DFT results

PET-OMat-S (machine-learned potential) predicts that As4 Rb4 Ti1 Zr1 (I222) has a bulk modulus of 19 GPa.
LAK gives Al1 As7 Ga6 In1 Sb1 (Cm) (-1% [001] uniaxial strain) a hole mass (harmonic mean over directions) of 0.200 m_e.
PET-OMat-S (machine-learned potential) gives Hg1 Mg1 Se1 Te1 (R3m) a formation energy of -0.56 eV/atom.
revPBE0 predicts that beta-cristobalite silica (I-42d) (under +4.5% shear between [100] and [001]) has a theoretical smallest direct gap of 8.405 eV, an energy relative to the unstrained cell of 2.953 meV/atom and a shear stress of 1.583 GPa. When unstrained SiO2 (P42/mnm) is measured, the optical gap is 8.75 eV (single crystal, 290 K, optical absorption threshold).